LDA predicts that beta-trigermanium tetranitride has a theoretical band gap Eg of 2.10 eV.
HSE03 predicts that α-manganous sulfate has a theoretical band gap Eg of 4.71 eV.
HSE06@PBE gives ZnIn2Se4 (I-4) a theoretical band gap Eg of 1.70 eV. In the lab, ZnIn2Se4 (I-4) shows a band gap of 1.82 eV (defect chalcopyrite, photoelectric).
HSE06@PBE gives PdCa4O6 (R-3c, rhombohedral) (-2.4% biaxial strain parallel to (0001)) a theoretical band gap Eg of 3.57 eV.
HSEsol gives AlCu2GaO4 (P-3m1) a theoretical band gap Eg of 2.88 eV. As measured, CuAl0.5Ga0.5O2 (alloy, R-3m) has a band gap of 2.84 eV (optical absorption).
PBE gives Al2Zn3Pd3 (Pmm2, orthorhombic) a theoretical band gap Eg of 0.00 eV.
r²SCAN+D3(BJ) predicts that monoclinic InSe (C2/m) has a theoretical band gap Eg of 0.92 eV. Experiment gives InSe (phase not stated) a band gap of 1.2 eV (direct, bulk).
RPBE gives ordered In0.875Ga0.125As0.125Sb0.875 (Cm, monoclinic) a theoretical band gap Eg of 0.00 eV.
PBE predicts that SnPbSSe (R3m, rhombohedral) (+2% biaxial strain parallel to (0001)) has a theoretical band gap Eg of 0.00 eV.
PBE gives a sheet of MoReS4 (+2% biaxial strain in its plane) a theoretical band gap Eg of 0.00 eV.
HSE06 gives NaCu3O2 (R-3m) (at 10 GPa) a theoretical band gap Eg of 2.86 eV.
PBE gives a sheet of Sb2Te3 a theoretical band gap Eg of 0.75 eV.
LAK predicts that monoclinic MnLi2O3 (under uniaxial strain of +1.5% in the [100] direction) (remark: not the ground state) has a theoretical band gap Eg of 2.60 eV. In experiments on unstrained MnLi2O3 (C2/m), the optical gap is 2.03 eV (roughly, at an unstated temperature, from the optical absorption edge).
HSE03 predicts that cubic BaTiO3 (Pm-3m) has a theoretical band gap Eg of 2.83 eV. Experiment gives it a band gap of 3.41 eV (thermal gap from high-temperature equilibrium conductivity (above 600 C), conductivity minimum vs PO2).
HSE06 predicts that Al2InP2Sb (P3m1, trigonal) has a theoretical band gap Eg of 1.28 eV.
PBE gives ordered PbHf0.5Ti0.5O3 (I4/m, tetragonal) (-2.25% biaxial strain parallel to (001)) a theoretical band gap Eg of 2.16 eV.
PBEsol predicts that Ga2InYO6 (R3, rhombohedral) (with the lattice vectors of ScInGa2O6) has a theoretical band gap Eg of 2.80 eV.
r²SCAN+D3(BJ) predicts that InSbPAs (Pmm2) (on the lattice of InGaPAs) has a theoretical band gap Eg of 0.00 eV.
PBEsol0 gives GaAlSc4N6 (C2/m, monoclinic) (+2.4% biaxial strain parallel to (001)) a theoretical band gap Eg of 2.33 eV.
HSE06@PBE predicts that CaSe2 (I4/mmm) has a theoretical band gap Eg of 0.90 eV.
r2SCAN gives CuCo (P-6m2, hexagonal) ((10-10) in-plane biaxial strain of +2.25%, no out-of-plane cell relaxation) a theoretical band gap Eg of 0.00 eV.
optB88-vdW predicts that NbTa5C3 (Cm, monoclinic) (-1% biaxial strain parallel to (100)) has a theoretical band gap Eg of 0.00 eV.
PBEsol predicts that Co5Ru3 (Pmm2, orthorhombic) has a theoretical band gap Eg of 0.00 eV.
LDA gives VMnZn6 (P4/mmm) a theoretical band gap Eg of 0.00 eV.
PBE+D3(BJ)+SOC predicts that In2Te5 (I4/m) (+1.5% uniaxial strain along [001]) (remark: doubtful: the k-points may have missed a band edge, or a crossing of bands) has a theoretical band gap Eg of 0.75 eV.
HSEsol gives an isolated sheet of iridium tribromide a theoretical band gap Eg of 3.19 eV.
PBEsol gives Ba2LaSbO6 (R-3) a theoretical band gap Eg of 4.07 eV.
TASK gives 2H-SiC (P63mc) (+3% biaxial strain in the (0001) plane) a theoretical band gap Eg of 3.22 eV. When unstrained SiC (2H, P63mc) is measured, the band gap is 3.2 eV.
r2SCAN predicts that cesium strontium chloride (Cmcm, orthorhombic) has a theoretical band gap Eg of 6.06 eV.
HSE06 gives alpha-quartz silicon(IV) oxide (P3_121, trigonal) a theoretical band gap Eg of 7.50 eV. In experiments on it, the band gap is 9.3 eV (quartz, single crystal, 298 K, indirect).
HSE06@PBE gives Ru2GeSi (P21) (-1.5% uniaxial strain along [010]) (remark: doubtful: the step to a band edge, which was taken from another method's bands, may not hold here) a theoretical band gap Eg of 0.17 eV. Measurements on unstrained RuSi0.5Ge0.5 (alloy, P213) find a band gap of 0.2 eV (electrical transport).
PBE predicts that SnHfO4 (Cmmm, orthorhombic) (under uniaxial strain of -1% in the [001] direction) has a theoretical band gap Eg of 2.20 eV.